β-hafnium nitride iodide, isolated sheet, 1 layer by GGA-PBE → computed band gap 0.88 eV
β-GaS (space group P63/mmc), sheet, 2 layers by r2SCAN+D3(BJ) → computed band gap 2.40 eV [measured: GaS (beta-GaS, hexagonal layered, P63/mmc): band gap = 2.44 eV (few layers, 10.3 nm, spectroscopic imaging ellipsometry)]
metallic rhodium, thin film exposing the (11$\bar{2}$0) face, about 8 Å thick by GGA-PBEsol → computed band gap 0.00 eV
rock-salt CaO (space group Fm-3m), (001) surface, 4.8 Å film by HSE06@PBE → computed band gap 4.01 eV [measured: bulk CaO (NaCl type, Fm-3m): band gap = 7.0 eV (approximate value)]
low-cristobalite gallium orthophosphate(110) slab, 9.7 Å film by HSE06@PBE → computed band gap 5.97 eV [measured: bulk GaPO4 (P3121): band gap = 7.1 eV]
wurtzite ZnSe (space group P63mc), (10-10) surface, 3.5 Å film by HSE06@PBE → computed band gap 3.33 eV [measured: bulk ZnSe (wurtzite, P63mc): band gap = 2.8 eV (300 K, direct)]
rock-salt SrS (space group Fm-3m), (110) surface, 16.9 Å film by SCAN → computed band gap 2.48 eV [measured: bulk SrS (rock salt, Fm-3m): band gap = 4.3 eV (indirect)]
Rb2MnHgF6 (space group Fm-3m) by PBEsol+U → computed band gap 0.79 eV